Mg₂SSe (Cm, #8) | DFT-PBEsol | electron effective mass: 0.22 m_e
In₂NBr (R3m, #160), at 1 GPa | DFT-PBEsol (remark: doubtful) | electron effective mass: 0.10 m_e
InGa₅P₃As₃ (Cm, #8), (001) in-plane biaxial strain of -1.5% | DFT-PBEsol | electron effective mass: 0.10 m_e
Hf₂ZrTiO₈ (P-42m, #111), uniaxially strained by +0.75% along [100] | DFT (LDA) (remark: doubtful) | electron effective mass: 2.01 m_e
Cs2Ca2Cl3Br3 (Pmm2) | DFT (r2SCAN) (remark: doubtful: the result may have an error that comes from the set-up or the analysis) | electron effective mass: 0.58 m_e
KO₃Br (R3m, #160), (0001) in-plane biaxial strain of -2% | GLLB-SC | electron effective mass: 0.99 m_e
InAlO₃ (R-3c, #167) | AM05 | electron effective mass: 0.29 m_e
18R-ZnS, uniaxial strain ∥ [0001]: +1%, transverse dimensions constant | WC | electron effective mass: 0.17 m_e [experiment: unstrained ZnS (hexagonal (C6v)): electron mass 0.28 m_e (single crystal)]
GeP, ultrathin sheet, biaxially strained in plane by -0.5% | GLLB-SC | electron effective mass: 0.28 m_e
AgAl5Se8 (F-43m), -4.5% biaxial strain in the (001) plane | WC | electron effective mass: 0.15 m_e
Sc₅In₂N₇ (R-3m, #166) | PW91 | electron effective mass: 0.51 m_e
MgSnZn2O4 (Cm) | DFT-PBEsol | electron effective mass: 0.67 m_e
GeSi₃O₈ (Cmmm, #65) | DFT-PBE | electron effective mass: 0.42 m_e
TiO₂ (Pnma, #62), [100]–[010] shear strain: +2.25% | PBEsol+U (remark: doubtful: the result may have an error that comes from the set-up or the analysis) | electron effective mass: 2.68 m_e [experiment: unstrained TiO2 (anatase, I41/amd): electron mass 1 m_e (approximate)]
Nb₂O₅ (Pmmn, #59) | AM05 | electron effective mass: 0.59 m_e [experiment: Nb2O5 (phase not stated): electron mass 3 m_e (density-of-states)]
Hf₂TiS₆, ultrathin sheet, keeping the Hf₂ZrS₆ lattice | DFT-PBEsol | electron effective mass: 0.52 m_e
Ca₃Mn₂O₇ (Cmcm, #63), uniaxial strain ∥ [001]: -3.6%, transverse dimensions constant | DFT-PBE (remark: doubtful: the result may have an error that comes from the set-up or the analysis) | electron effective mass: 0.94 m_e
GeSc₃SbSe₇ (P3m1, #156) | rev-vdW-DF2 | electron effective mass: 0.94 m_e
HfSn₂GeO₈ (P2/m, #10) | DFT-PBE | electron effective mass: 0.24 m_e
In2GaP3 (P3m1) | DFT (LDA) | electron effective mass: 0.07 m_e
GaN (P6₃/mmc, #194) | rev-vdW-DF2 | electron effective mass: 0.20 m_e [experiment: GaN (wurtzite): electron mass 0.2 m_e (Gamma valley)]
MgS (P6₃mc, #186) | DFT-PBE | electron effective mass: 0.26 m_e
GaAl2B3N6 (Cm), -1.5% uniaxial strain along [100] | DFT-PBEsol | electron effective mass: 0.60 m_e
GeSiAs₂Cl₂ (C2, #5) | PBE+D3 | electron effective mass: 0.64 m_e
CuGaPCl (I2₁2₁2₁, #24), (001) in-plane biaxial strain of -1.5%, no out-of-plane cell relaxation | DFT-PBE | electron effective mass: 0.18 m_e
SiGeO₄ (P1, #1), at 2 GPa | DFT-PBEsol | electron effective mass: 0.58 m_e
BCT-ZnO | DFT-PBEsol | electron effective mass: 0.15 m_e [experiment: ZnO (P63mc): electron mass 0.24 mₑ]
Zn₄SSeTe₂ (R3m, #160) | DFT-PBEsol | electron effective mass: 0.09 m_e
HfTi₂VO₈ (P2, #3) | DFT (r2SCAN) (remark: doubtful: the gap is so narrow that the bands may be inverted) | electron effective mass: 1.59 m_e
baddeleyite-type NbNO | r2SCAN+rVV10 | electron effective mass: 1.03 m_e
GaAl₂N₂P (P2₁, #4) | DFT-PBE | electron effective mass: 0.23 m_e
WMoTe₄ (P-6m2, #187) | rev-vdW-DF2 | electron effective mass: 0.46 m_e